Simulation summary

With DFT (r2SCAN), we obtain for a sheet of TaWSe4 a work function Φ of 5.4 eV.
Calculations on the (110) surface plane of tetragonal LiVF4 (space group I41/a, #88) (5.1 Å thin film) with DFT (PBEsol) yield an ionization energy of 5.2 eV.
With DFT (r2SCAN), we obtain for a selenium-for-chlorine substitution in zincblende CuCl (space group F-43m, #216) (sublattice concentration 1/16) a lattice constant a of 5.372 Å, an average bond length at the dopant site (4 nearest neighbors) of 2.283 Å and a volume change per atom of 0.805 %.
Calculations on hexagonal HfMoN2 (space group P-6m2, #187) with SevenNet-l3i5 (machine-learned potential) yield a formation energy per atom of -0.9 eV/atom.
With r²SCAN+rVV10, we obtain for the (11-20) surface plane of trigonal GaAlN2 (space group P3m1, #156) (7.9 Å thin film) (remark: doubtful: it includes the strain energy of another functional's geometry) a specific surface energy of 2.4 J/m^2.
Calculations on the (100) surface of HInO2 (space group Pmn21) (8.3 Å film) with DFT (r2SCAN) yield an ionization energy of 6.4 eV.
With DFT (PBEsol), we obtain for orthorhombic BaCl2 (space group Pnma) a volume of 28 Å^3/atom. Experimentally, it has a volume of 29.24 Å³/atom (diffraction).
Calculations on a sheet of monoclinic Mo2S3Se (space group C2/m, #12) (2 ML) with DFT (r2SCAN) yield an ionization energy of 5.8 eV.
Calculations on Br substituting for Te (site 2 of 3) in a sheet of Bi2Sb2Se3Te3 (1 in 6) with DFT (PBEsol) yield a lattice constant a of 4.226 Å, a b-axis length of 7.200 Å, a thickness between the outermost atoms of 7.370 Å, an average bond length at the dopant site (6 nearest neighbors) of 3.210 Å and a relative variation of the area per atom of 1.051 %.
Calculations on the (11-20) surface plane of hexagonal HfTiSbP (space group P63mc, #186) (5.6 Å thin film) with DFT (PBE) yield an average nearest-neighbor distance of 2.484 Å, a z_max − z_min of the slab's atomic positions of 4.370 Å and a minimum interatomic distance of 2.329 Å.
Calculations on the (11-20) surface plane of rhombohedral PtPd2Bi3 (space group R-3c, #167) (7.4 Å thin film) with PET-OMAD-S (machine-learned potential) yield a specific surface energy of 0.7 J/m^2.
With MACE-MPA-0 (machine-learned potential), we obtain for the (0001) surface of InGaO3 (space group R-3) (4.8 Å film) a specific surface energy of 1.3 J/m^2.
With DFT (PBEsol), we obtain for orthorhombic Ti2CoAuGe2 (space group Pmn21, #31) a volume of 15 Å^3/atom.
Calculations on the (11-20) surface of MgZnO2 (space group P3m1) (4.9 Å film) with HSE06@PBE yield an ionization energy of 7.2 eV.
With PBE+D3(BJ), we obtain for LiGaS2 (space group R3m) a VRH shear modulus G of 19.25 GPa, a Young's modulus (Voigt–Reuss–Hill average) of 50.89 GPa, a stiffness matrix element C11 of 91.73 GPa and a stiffness matrix element C12 of 41.29 GPa.
Calculations on tetragonal HfWZr4Ti2N8 (space group I4/mmm, #139) with DFT (PBE) yield a density of states within about 0.4 eV of the Fermi energy of 0.406 states/eV per atom and an energy of mixing ΔE_mix (reference states: HfZr2TiN4 and WZr2TiN4, both in space group P4/mmm) of -18.32 meV per atom.
Calculations on gamma-MoC (space group P-6m2, #187) with DFT (PBE) yield a formation energy per atom of -0.2 eV/atom. When it is measured, the formation enthalpy is -8.4 kJ/mol (simple hexagonal, 298 K).
Calculations on neutral hydrogen in an interstitial position in monoclinic NaReO4 (space group C2/c, #15) (24 atoms/cell) with DFT (r2SCAN) yield a maximum host-atom displacement Δr_max of 0.275 Å.
Calculations on the (001) surface plane of orthorhombic W2MoSi6 (space group C222, #21) (13.2 Å thin film) with DFT (PBEsol) yield a work function Φ of 4.3 eV.
With optB88-vdW, we obtain for the (100) surface of Ga2AlSbAs2 (space group I-4m2) (4.1 Å film) an ionization energy of 5.0 eV.
Calculations on a neutral Pt vacancy (next to 3 Ge, 1 Si and 4 Ti) in Ti2Pt2GeSi (space group R3m) (24-atom cell) with DFT (PBEsol) yield an average outward movement of the atoms coordinating the defect site of -0.136 Å and a maximum host-atom displacement Δr_max of 0.237 Å.
With DFT (r2SCAN), we obtain for orthorhombic Ba2ScTaO6 (space group Amm2, #38) (remark: doubtful: it includes the strain energy of another functional's geometry) a formation energy per atom of -3.4 eV/atom.
With DFT (PBE), we obtain for tetragonal YInN2 (space group P4/mmm, #123) a lattice constant a of 3.409 Å, a unit cell dimension c of 4.823 Å, a density of 6.865 g/cm3, an average nearest-neighbor distance of 2.411 Å and a minimum interatomic distance of 2.411 Å.
With EAM (force field), we obtain for the (001) surface plane of monoclinic Cu3Al2 (space group C2/m, #12) (12.9 Å thin film) a specific surface energy of 1.6 J/m^2.